compound & symmetry & case & theory & remark & theoretical band gap [eV] & measured \\
\hline
In$_{3}$BP$_{4}$ & Amm2, #38 & - & HSE06 hybrid DFT & - & 0.73 & - \\
monoclinic Ag$_{2}$CO$_{3}$ & - & - & r2SCAN+rVV10+SOC & - & 0.81 & band gap 2.36 eV (monoclinic, powder, UV-vis diffuse reflectance) \\
CdZnO$_{2}$ & P4/mmm, #123 & +3.6% [001] uniaxial strain, lateral dimensions fixed & DFT-LDA & - & 0.00 & - \\
In2Al2PSb2As & C2 & on the lattice of Ga2Al2PSb2As & DFT (PBEsol) & - & 0.98 & - \\
Mg$_{2}$SSe & I$\bar{4}$2d, #122 & - & HSE06 hybrid DFT & - & 3.99 & - \\
Bi$_{2}$Pd$_{8}$PtNi & C2/m, #12 & at 6 gigapascals & vdW-DF3-opt2 & - & 0.00 & - \\
NaRbS & P4/nmm, #129 & - & vdW-DF3-opt2 & - & 2.30 & - \\
V$_{2}$CuO$_{6}$ & P$\bar{1}$, #2 & - & HSE06 hybrid DFT & - & 3.50 & - \\
LiCl & P6$_{3}$/mmc, #194 & - & DFT (PBEsol) & - & 5.54 & LiCl (rock salt, Fm-3m): band gap 9.4 eV (mostly low-temperature values) \\
AlFeH$_{6}$ & R$\bar{3}$, #148 & - & HSE03 & doubtful & 2.13 & - \\
AlAsSiS & P3m1, #156 & - & rev-vdW-DF2 & - & 1.00 & - \\
AlInAsSb & Pmm2, #25 & (100) in-plane biaxial strain of -2.4% & HSE06 hybrid DFT & - & 1.04 & - \\
TiHgCu$_{2}$SSe$_{3}$ & Cm, #8 & +1.5% [001]/[010] shear strain & HSE06 hybrid DFT & - & 1.02 & - \\
Ca$_{4}$RbKCs$_{2}$Sb$_{4}$ & I4mm, #107 & -1.5% [100] uniaxial strain, lateral dimensions fixed & vdW-DF-cx & - & 1.60 & - \\
ScHfZr2 & P4/mmm & - & DFT-LDA & - & 0.00 & - \\
Sn$_{4}$S$_{6}$TeSe & P1, #1 & - & rVV10 & doubtful: the gap is so narrow that the bands may be crossed or inverted & 0.14 & - \\
MgGe$_{3}$O$_{4}$ & I4mm, #107 & - & MVS & - & 2.19 & - \\
YCaAsS & R3m, #160 & lattice fixed to that of CaYPS & HSE06 hybrid DFT & - & 0.85 & - \\
MgGe$_{3}$S$_{2}$Se$_{2}$ & R$\bar{3}$m, #166 & - & HSE06 hybrid DFT & - & 0.78 & - \\
Ru$_{3}$Ni & C2/m, #12 & - & HSE06 hybrid DFT & - & 0.00 & - \\
Pb$_{2}$Hg$_{2}$AsP$_{2}$Sb & C2, #5 & lattice fixed to that of Cd$_{2}$Pb$_{2}$AsP$_{2}$Sb & HSE03 & - & 0.00 & - \\
NbInO$_{4}$ & Pnc2, #30 & (001) biaxial strain, ε$_{∥}$ = +2.4%, ε$_{⊥}$ = 0 & DFT-LDA & - & 2.96 & - \\
Ag$_{3}$Pd$_{5}$ & Cmmm, #65 & - & HISS & - & 0.00 & - \\
Co$_{3}$Ni & Pm$\bar{3}$m, #221 & lattice fixed to that of MoCo$_{3}$ & PBEsol+DMFT & - & 0.00 & - \\
RhNaSe$_{2}$ & P$\bar{3}$m1, #164 & - & HSEsol & - & 1.54 & - \\
Al$_{5}$P$_{3}$As$_{2}$ & R3m, #160 & (0001) in-plane biaxial strain of -2.4% & SCAN0 & - & 2.67 & - \\
Ag$_{4}$PdNiY$_{6}$ & C2/m, #12 & - & DFT (PBEsol) & - & 0.00 & - \\
CuYOTe & P4/nmm, #129 & - & CAM-B3LYP & - & 4.92 & - \\
VCsCl$_{6}$ & C2/m, #12 & - & N12-SX & - & 1.92 & - \\
PbGeSi$_{4}$ & P3m1, #156 & - & HSE06 hybrid DFT & doubtful & 0.23 & - \\
Ag2ZnSiS4 & Pc & - & r2SCAN+D3(BJ) & - & 2.31 & optical gap 3.28 eV \\
Ga2Al3P3As2 & Imm2 & - & TM & - & 1.41 & - \\